In experiments on NaNbO3 (Pbcm), the smallest direct gap is 4.45 eV (295 K, spectroscopic ellipsometry). In experiments on NaNbO3 (orthorhombic, Pbcm), the density is 4.55 g/cm³. r²SCANh predicts that sodium niobate in Pna2$_1$, No. 33 has a calculated smallest valence-to-conduction band separation at the same k-point of 3.76 eV, a D$_{calc}$ of 4.63 g/cc and a signed distance to the hull of all other phases (positive above) of -48 meV atom⁻¹. DD-RSH-CAM with spin-orbit coupling predicts that BiTaO4 in P-1 has a calculated energy by which the lowest direct gap exceeds the band gap with the DD-RSH-CAM functional of 0.00 eV. r²SCANh predicts that Al$_{31}$Ge$_{16}$BiS$_{16}$ in P2, No. 3 has a mean atomic volume of 22.1 Å³ per atom. DFT (r2SCAN) predicts that a (10$\bar{1}$2)-oriented surface of Zr$_2$TaB$_6$ in P6/mmm, No. 191 has a surface energy γ of 2.95 J m⁻².